crystal  symmetry  system  expt.  theory  remark  incompressibility [GPa]
TiZrSi3  No. 65  -  -  PET-OMat-S (machine-learned potential)  -  111
ScSb  P63/mmc  -  ScSb (Fm-3m): bulk modulus 58 GPa (powder, synchrotron X-ray diffraction under pressure)  DFT-PBEsol  -  71
AlInPSb  No. 156  -  -  BEEF-vdW  -  51
Al2Cu2PtIrTi2  No. 115  -  -  PET-OMat-S (machine-learned potential)  -  167
Sn2AgScSe4  No. 2  P-1 order  -  PET-OMat-S (machine-learned potential)  -  41
TiZr4LuGe4  No. 83  -  -  SevenNet-l3i5 (machine-learned potential)  -  122
Ni3PtSr2  No. 166  -  -  DFT-HSE06  -  90
IrCa2O4  No. 123  -  -  SevenNet-0 (machine-learned potential)  -  68
Ge7C  P-43m  -  -  DFT-r2SCAN  -  85
Rb2LaLuTe4  P2/m  -  -  DFT-r2SCAN  -  28
Pb2CdMgCs4  No. 12  -  -  DFT-PBEsol  -  11
CsCl-type PuTe  -  -  PuTe (Fm-3m): bulk modulus 34 GPa (high-pressure X-ray diffraction)  DFT-PBEsol  -  71
SiCl3At  Pmn21  -  -  PET-MAD-S 1.6+D3(BJ) (machine-learned potential)  -  6
YPdAl5  P4/mmm  -  -  PET-OMat-S (machine-learned potential)  -  86
Zn5In2O8  I-4m2  -  -  SevenNet-0 (machine-learned potential)  -  93
Al3In2Sc2As7  No. 8  -  -  PET-OMat-S (machine-learned potential)  -  70
LiNbO3-type NiTiO3  -  -  -  MACE-MPA-0 (machine-learned potential)  not the ground state  172
Mn2Ta5  No. 12  -  -  DFT-PBEsol  -  231
Cu2CoGaSe4  I-42m  -  -  MACE-MPA-0 (machine-learned potential)  -  60
Ag2RaSiS4  No. 23  -  -  PET-MAD-S 1.6 (machine-learned potential)  doubtful: it relaxed to a cell whose proportions differ from the given one's by over 8%  49
PbCu2Te3  No. 44  -  -  PET-OMat-S (machine-learned potential)  -  43
CHN5O3  Cc  -  -  r2SCAN+D3(BJ)  -  13
Au5PtCoFe  No. 25  -  -  DFT-PBEsol  -  188
Cd2SeTe  No. 156  -  -  DFT-r2SCAN  -  45